Task: estimate the GGA-PBEsol result for KClF₆ (R3̄) (uniaxial strain ε = +2.25% along [112̄0]).
Answer: volume 14.9 Å3/atom

Task: estimate the EAM (force field) result for Ti₂Ni (I4/mmm) ((001) biaxial strain, ε = +2.4%).
Answer: volume 15.4 Å3/atom
As measured, unstrained Ti2Ni (Fd-3m) has a volume of 14.94 Å³/atom (diffraction).

Task: estimate the SCAN+rVV10 result for Sr₂CdB₂O₆ (C2/m) (remark: doubtful).
Answer: hole conductivity effective mass (directional harmonic mean) 1.612 m_e

Q: What does PET-MAD-S 1.6 (machine-learned potential) give for KRb₃Ge₂As₄ (Cm)?
A: The speed of sound (shear waves, polycrystal) is 1.651 km s⁻¹ and the Debye temperature from elastic wave velocities is 170.5 K.

Task: estimate the GGA-PBEsol result for Ga₃AlSbAs₃ (Pmm2).
Answer: volume 24.1 Å3/atom

Task: estimate the r²SCAN result for BaSrAlNbO6 (F-43m) (remark: doubtful).
Answer: hole conductivity effective mass (directional harmonic mean) 1.186 m_e

Q: What does HSE give for Cd₂Zn₅S₅Te₂ (R3m)?
A: The electron effective mass m* is 0.18 m_e.

Task: estimate the GGA-PBEsol result for CdHg₂ZnTe₂S₂ (Cm).
Answer: theoretical band gap 0.00 eV

Q: What does r²SCAN give for CsBi₂F₇ (Cmmm)?
A: The lattice constant a is 7.285 angstrom, the lattice parameter b is 11.88 angstrom, the lattice parameter c is 4.541 angstrom, the mass density is 5.780 g/cm³, the mean nearest-neighbour (NN) spacing is 2.393 angstrom and the minimum first-shell distance around Bi is 2.282 angstrom.

Task: estimate the HSE12 result for t-zirconium oxide (uniaxial strain ε = +2% along [100]).
Answer: theoretical minimum direct band gap 6.204 eV
In the lab, ZrO2 (tetragonal, P42/nmc) shows a smallest direct gap of 5.87 eV (film, nanostructure, 5 nm layers in Al2O3 nanolaminate, Al2O3 absorption subtracted, optical transmission and reflection).

Task: estimate the GGA-PBEsol result for aluminium niobate (I4̄m2) (remark: without LO-TO splitting).
Answer: highest Γ-point phonon frequency 697 1/cm

Task: estimate the SCAN+rVV10 result for Nb₄CuSn (I422).
Answer: density of states within about 0.2 eV of the Fermi energy 0.740 states/eV per atom

Task: estimate the MS1 result for NaLi₂Se₈S (Imm2).
Answer: density of states within about 0.4 eV of the Fermi energy 0.279 states/eV per atom

Q: What does LDA give for AgZnVO₄ (I4̄) ((100) biaxial strain, ε = +1.6%)?
A: The energy relative to the unstrained structure is 1.589 meV per atom and the average in-plane normal stress (+ tensile, − compressive) is 1.110 GPa.

Q: What does PET-MAD-S 1.6+D3(BJ) (machine-learned potential) give for RbKPb₂S₃ (Cm) (remark: doubtful: the cell and its end members may not have kept one structure)?
A: The mixing enthalpy with respect to C2/m K₂Pb₂S₃ and C2/m Rb₂Pb₂S₃ is -0.120 meV per atom.

Task: estimate the r²SCAN result for BeCd₄SeTe₄ (R3m).
Answer: electron effective mass m* 0.12 m_e